Q: What does WC give for monoclinic MgZrO₃ [Cm]?
A: The calculated minimum direct band gap is 3.004 eV.

Task: estimate the GGA-PBEsol result for monoclinic MnPdOSe [Cm].
Answer: near-Fermi-level density of states (DOS, window half-width ≈ 0.4 eV) 0.538 states/eV per atom and maximum site-projected spin moment 3.013 Bohr magnetons

Task: estimate the PET-OMat-S (machine-learned potential) result for orthorhombic AgCuS [Cmcm] (at p = 10 GPa).
Answer: volume per atom 15.1 Å3/atom
In experiments on AgCuS (Cmcm) at ambient pressure, the volume is 18.00 Å³/atom (diffraction).

Task: estimate the GGA-PBEsol result for orthorhombic MnFe₂Co₂ [Fmmm] (under biaxial strain of +2.25% in the (001) plane, other dimensions fixed).
Answer: near-Fermi-level density of states (DOS, window half-width ≈ 0.2 eV) 1.166 states/eV per atom, spin polarization near the Fermi level 6.35 %, maximum site-projected spin moment 2.464 Bohr magnetons and average of the two in-plane principal stresses (tension taken as positive) 8.700 GPa